Simulation summary

With DFT-PBEsol, we obtain for BeZnTe2 [P-4m2] a calculated maximum gap around the Fermi energy of 1.620 eV and a calculated energy gap between occupied and unoccupied states of 1.620 eV.
Calculations on a neutral Cd-on-Zn antisite defect in monoclinic Mg2CdZnTe4 [Cm, no. 8] (cell size N_atoms = 32) with DFT-r2SCAN yield a calculated maximum gap around the Fermi energy of 1.881 eV and a calculated energy gap between occupied and unoccupied states of 1.881 eV.
With PBE0-1/3, we obtain for LaLuO3 [R-3] a calculated maximum gap around the Fermi energy of 6.919 eV and a calculated energy gap between occupied and unoccupied states of 6.919 eV. Experiment gives LaLuO3 (Pnma) an optical gap of 5.6 eV (at an unstated temperature, on a single crystal).
Calculations on a neutral native B interstitial in monoclinic Ga2Al2BAs5 [Cm, no. 8] (cell size N_atoms = 30) with DFT-HSE06 yield a calculated maximum gap around the Fermi energy of 1.101 eV and a calculated energy gap between occupied and unoccupied states of 0.000 eV.
With DFT-HSE06, we obtain for a neutral Ar interstitial in CaWO4 [P2/c] (24-atom cell) a calculated maximum gap around the Fermi energy of 4.534 eV and a calculated energy gap between occupied and unoccupied states of 4.534 eV.
With DFT-HSE06, we obtain for a neutral Cl vacancy defect (2-fold site) in monoclinic PbCdOCl2 [P21/c, no. 14] (cell size N_atoms = 40) a calculated maximum gap around the Fermi energy of 2.529 eV, a calculated energy gap between occupied and unoccupied states of 1.095 eV, a total magnetization of the cell of 1 Bohr magnetons and a maximum atom-resolved spin moment of 0.116 Bohr magnetons.
Calculations on stannite Cu2ZnSiTe4 [I-42m] with DD-RSH-CAM yield a calculated maximum gap around the Fermi energy of 1.119 eV and a calculated energy gap between occupied and unoccupied states of 1.119 eV. When Cu2ZnSiTe4 (I-42m) is measured, the band gap is 1.47 eV (tetragonal).
Calculations on a neutral Ge vacancy defect (site 3 of 3) in monoclinic ordered Ge0.6Si0.4 [C2/c, no. 15] (cell size N_atoms = 50) with TASK yield a calculated maximum gap around the Fermi energy of 0.292 eV and a calculated energy gap between occupied and unoccupied states of 0.000 eV. Measurements on Ge0.6Si0.4 (alloy, amorphous) find an optical gap of 1.41 eV (film, hydrogenated alloy).